Simulation summary

crystal; space group; case; lab value; functional; remark; result
ZnMgK2F6; Fm-3m, No. 225; -; -; GGA-PBEsol; -; incompressibility 77 GPa
chromium disilicide; P6422, No. 181; -; formation enthalpy = -23 kcal/mol (298 K); r²SCAN; doubtful: it includes the strain energy of another functional's geometry; formation energy per atom -0.23 eV atom⁻¹
antifluorite dilithium sulfide; Fm-3m, No. 225; sheared by +4.5% between the [110] and [001] axes; unstrained Li2S (Fm-3m): highest zone-centre phonon = 373 cm⁻¹ (powder, Raman spectroscopy); GGA-PBE; without LO-TO splitting; highest phonon wavenumber at q = 0 (without LO–TO splitting) 381 cm^-1
zinc-blende ZnS; F-43m, No. 216; -; electron mass = 0.34 m_e (cubic); GGA-PBEsol; -; electron effective mass 0.17 m₀